DFT results

* Al₅Mn (P-62m): GGA-PBEsol average volume per atom 14.1 Å³/atom
* VRuPtAu (Pmmm), +3% biaxial strain in the (100) plane: MACE-MPA-0 (machine-learned potential) average volume per atom 15.4 Å³/atom
* CdSe₄Zn₃ (R3m), +2.4% biaxial strain in the (11-20) plane: PET-OMAD-S (machine-learned potential) average volume per atom 24.4 Å³/atom
* Ca3AuSn2 (P4/mmm): r²SCAN+SOC average volume per atom 26.4 Å³/atom
* alpha-Sn (Fd-3m), at 0.5 GPa: r²SCAN average volume per atom 35.0 Å³/atom; vs measured: Sn (Fd-3m) at ambient pressure: volume = 34.19 Å³/atom (diffraction)
* HgZnC4N4S4 (I-4): r²SCAN+SOC average volume per atom 20.3 Å³/atom; vs measured: volume = 19.51 Å³/atom (293 K, diffraction)
* HfO₄Ti (I4₁md), +1.2% uniaxial strain along [001]: PET-OMat-S+D3(BJ) (machine-learned potential) average volume per atom 11.6 Å³/atom
* Ag₂BrCs₃ (P4/mmm): rev-vdW-DF2 average volume per atom 43.2 Å³/atom